DFT results

Crystal, Symmetry, experimental value, Functional, Volume [Å³/atom]
4H-silver, "P6_3/mmc, #194", volume 18.04 Å³/atom (diffraction), EAM (force field), 17